Crystal, Space group, measured, Theory, Result
B2 HfCo, -, "a = 3.165 Å (primitive cubic, powder, mechanically alloyed)", optB86b-vdW, lattice constant a 3.122 Å
tetragonal thulium nickel borocarbide, #139, "a = 3.494, c = 10.613 Å (298 K)", LAK, lattice constant a 3.496 Å; cell parameter along the c axis 10.614 Å
CaB6, Pm-3m, "a = 4.152 Å (CaB6 type, 300 K, X-ray diffraction)", revPBE, lattice constant a 4.172 Å
monoclinic K2CuGa3Se6, #15, -, DFT-PBEsol, lattice constant a 10.974 Å; b-axis lattice constant 10.996 Å; cell parameter along the c axis 20.752 Å; unit-cell angle β 97.66 deg
half-Heusler TiCoSn, -, a = 6.009 Å (diffraction), DFT-PBEsol, lattice constant a 5.872 Å
tetragonal lanthanum oxytelluride, #139, "a = 4.123, c = 13.096 Å (diffraction)", DFT-HSE06, lattice constant a 4.118 Å; cell parameter along the c axis 13.147 Å
orthorhombic Na2ZnSn2S6, #43, "a = 12.951, b = 23.58, c = 7.285 Å (293 K, diffraction, on the paper's own axes)", DFT-PBE, lattice constant a 13.162 Å; b-axis lattice constant 24.016 Å; cell parameter along the c axis 7.414 Å
orthorhombic Ba3Dy2P4S16, #60, "a = 19.112, b = 10.265, c = 12.602 Å (293 K, diffraction, on the paper's own axes)", optB88-vdW, lattice constant a 19.141 Å; b-axis lattice constant 10.278 Å; cell parameter along the c axis 12.651 Å
fcc elemental lead, -, a = 4.949 Å (293 K), B3LYP, lattice constant a 5.098 Å
tetragonal sodium tetrathioantimonate, #114, "a = 7.16, c = 7.291 Å (tetragonal, powder, structural analysis from earlier work)", r2SCAN+rVV10, lattice constant a 7.068 Å; cell parameter along the c axis 7.271 Å
orthorhombic strontium zirconium oxide, #62, a = 4.088 Å (on the paper's own axes), DFT-r2SCAN, lattice constant a 5.836 Å; b-axis lattice constant 8.205 Å; cell parameter along the c axis 5.791 Å
rhombohedral samarium metal, -, "a = 3.611, c = 26.22 Å (rhombohedral)", PBE+D3, lattice constant a 3.597 Å; cell parameter along the c axis 25.912 Å
TmIn3, Pm-3m, a = 4.561 Å (ordered Cu3Au type), DFT-PBEsol, lattice constant a 4.532 Å
Cs2HgSe2, Pbam, "a = 8.185, b = 10.33, c = 4.711 Å (100 K, diffraction, on the paper's own axes)", r2SCAN+D4, lattice constant a 8.279 Å; b-axis lattice constant 10.390 Å; cell parameter along the c axis 4.770 Å
rhombohedral lanthanum aluminum oxide, #167, a = 3.78 Å (perovskite), revPBE+D3, lattice constant a 5.371 Å; cell parameter along the c axis 13.091 Å
cubic GdRh2, #227, "a = 7.47 Å (MgCu2 type, Rh-rich sample)", B3LYP, lattice constant a 7.619 Å
CsCl-type TiFe, -, "a = 2.976 Å (superlattice lines not definitely detectable, X-ray diffraction)", r2SCAN0, lattice constant a 3.100 Å
cubic Ti4Ni2O, #227, a = 11.3 Å (E9_3), rev-vdW-DF2, lattice constant a 11.252 Å
parawollastonite-type cadmium metasilicate, -, "a = 6.946, b = 7.256, c = 15.07 Å (on the paper's own axes)", r2SCAN+D4, lattice constant a 6.953 Å; b-axis lattice constant 7.265 Å; cell parameter along the c axis 15.028 Å; unit-cell angle β 94.71 deg
ScOs2, P63/mmc, "a = 5.179, c = 8.484 Å (C14)", PBE0, lattice constant a 5.157 Å; cell parameter along the c axis 8.551 Å
AlB2-type terbium diboride, -, "a = 3.296, c = 3.889 Å (diffraction)", DFT-PBEsol, lattice constant a 3.274 Å
Heusler-type trimanganese silicide, -, "a = 5.72 Å (cubic AlFe3-type, powder, 300 K, X-ray diffraction)", BEEF-vdW, lattice constant a 5.662 Å
monoclinic B2S3, P21/c, -, vdW-DF2, lattice constant a 4.164 Å; b-axis lattice constant 10.910 Å; cell parameter along the c axis 18.973 Å; unit-cell angle β 96.71 deg
orthorhombic Ba5In4Te4S7, #44, "a = 4.376, b = 39.11, c = 7.345 Å (293 K, diffraction, on the paper's own axes)", DFT-HSE06, lattice constant a 4.393 Å; b-axis lattice constant 39.459 Å; cell parameter along the c axis 7.428 Å
zircon-type holmium vanadate, -, "a = 7.123, c = 6.289 Å (zircon, powder XRD)", AM05, lattice constant a 7.095 Å; cell parameter along the c axis 6.215 Å
ε-FeSi, P213, a = 4.485 Å (cubic FeSi-type), PBE+D3, lattice constant a 4.401 Å
tetragonal CoGa3, #136, "a = 6.237, c = 6.435 Å (diffraction)", DFT-PBE, lattice constant a 6.261 Å; cell parameter along the c axis 6.483 Å
La4InSbS9, P41212, "a = 10.273, c = 28.312 Å (293 K, diffraction)", RPBE, lattice constant a 10.569 Å; cell parameter along the c axis 28.709 Å
hexagonal cadmium(II) sulfide, -, "a = 4.135, c = 6.712 Å (298 K, powder X-ray diffraction)", DFT-r2SCAN, lattice constant a 4.164 Å; cell parameter along the c axis 6.766 Å
gallium mononitride, -, "a = 3.18, c = 5.17 Å", HSE06+D3, lattice constant a 3.161 Å; cell parameter along the c axis 5.140 Å
ZnTe, F-43m, a = 6.104 Å (300 K), r2SCAN+rVV10, lattice constant a 6.082 Å
orthorhombic zirconium(III) iodide, #59, "a = 6.679, b = 12.594, c = 7.292 Å (293 K, diffraction, on the paper's own axes)", HSEsol, lattice constant a 6.609 Å; b-axis lattice constant 12.838 Å; cell parameter along the c axis 7.426 Å